First-principles data

According to SOGGA11, TiPtAu2 (space group No. 63) has a cell volume per atom of 16.3 Å3/atom. According to DFT-r2SCAN, La5YAu4Zn2 (space group No. 107) has a cell volume per atom of 26.1 Å3/atom. According to DFT-PBEsol, Ga2AsSb (space group P-4m2) (+0.75% biaxial strain in the (001) plane) has a cell volume per atom of 25.8 Å3/atom. According to DFT-r2SCAN, L12 Pt3Pd has a cell volume per atom of 15.2 Å3/atom. According to DFT-r2SCAN, B2NAs (space group P-4m2) (at 5 GPa) has a cell volume per atom of 9.4 Å3/atom. According to DFT-r2SCAN, Ti3CuN (space group No. 194) has a cell volume per atom of 13.3 Å3/atom. At the DFT-PBEsol level, CaCo2P2 (space group I4/mmm) shows a cell volume per atom of 13.6 Å3/atom. At the DFT-PBEsol level, BaPdF6 (space group No. 225) shows a cell volume per atom of 21.8 Å3/atom. According to DFT-PBEsol, NbV3Ni2 (space group No. 42) has a cell volume per atom of 13.1 Å3/atom. According to DFT-r2SCAN, Al3PBiSb (space group No. 156) has a cell volume per atom of 27.1 Å3/atom. According to DFT-HSE06, AlGa3N2As2 (space group No. 156) has a cell volume per atom of 16.7 Å3/atom. According to DFT-r2SCAN, CaBi2ZrO6 (space group No. 146) (P = 1.5 GPa) has a cell volume per atom of 14.8 Å3/atom. According to PET-MAD-S 1.6 (machine-learned potential), A15 Ta3Si (space group Pm-3n) has a cell volume per atom of 16.6 Å3/atom. According to r2SCAN+rVV10, HfPt2SSe5 (space group No. 156) has a cell volume per atom of 22.2 Å3/atom. According to SevenNet-l3i5 (machine-learned potential), CaMnF6 (space group No. 148) (biaxial ε_∥ = +1%, (0001) plane) has a cell volume per atom of 16.9 Å3/atom. According to r2SCAN+D3(BJ), InGa2TeSe2 (space group No. 156) (biaxial ε_∥ = +1.2%, (0001) plane) has a cell volume per atom of 28.5 Å3/atom. At the r2SCAN+D3(BJ)-ATM+SOC level, BaLaZn2Si2 (space group No. 164) (biaxial ε_∥ = +1%, (0001) plane) shows a cell volume per atom of 24.6 Å3/atom. At the r2SCAN+D4 level, RbKNa4H6 (space group No. 12) shows a cell volume per atom of 17.6 Å3/atom. At the DFT-HSE06 level, BaCdGa2Al (space group No. 119) shows a cell volume per atom of 23.9 Å3/atom. According to DFT-r2SCAN, MnNiO2 (space group No. 65) (remark: doubtful) has a cell volume per atom of 9.9 Å3/atom. At the DFT (LDA) level, Ag7Cu (space group No. 69) shows a cell volume per atom of 15.5 Å3/atom. At the DFT-r2SCAN level, Ir4Co (space group R-3m) shows a cell volume per atom of 13.7 Å3/atom. At the r2SCAN+rVV10+SOC level, Pb6STe5 (space group No. 164) shows a cell volume per atom of 32.5 Å3/atom. At the HSEsol level, Ca3MgRh4N4 (space group I4/mmm) shows a cell volume per atom of 14.9 Å3/atom. At the DFT-PBEsol level, Ti3Ni2Ga (space group No. 123) shows a cell volume per atom of 13.8 Å3/atom. At the Hartree-Fock+SOC level, AgLiHgSiS4 (space group I-4) shows a cell volume per atom of 23.5 Å3/atom. According to HSE06+D3, CO2 (space group Pa-3) (at 6 GPa) has a cell volume per atom of 11.2 Å3/atom. In the lab, CO2 (Pa-3) at ambient pressure shows a volume of 14.82 Å³/atom (150 K, diffraction). According to PET-OMAD-S (machine-learned potential), Ta2Mo2CN (space group No. 6) has a cell volume per atom of 12.7 Å3/atom. At the HISS level, ilmenite-type ZnSnO3 (space group R-3) (+1.2% uniaxial strain along [0001]) shows a cell volume per atom of 11.3 Å3/atom. At the HISS level, CaLaSi2 (space group No. 63) shows a cell volume per atom of 24.9 Å3/atom. According to DFT-r2SCAN, FeCoNi2 (space group No. 123) has a cell volume per atom of 10.9 Å3/atom. At the MACE-MPA-0 (machine-learned potential) level, Mn3Pb (space group No. 225) (remark: not the ground state) shows a cell volume per atom of 15.5 Å3/atom.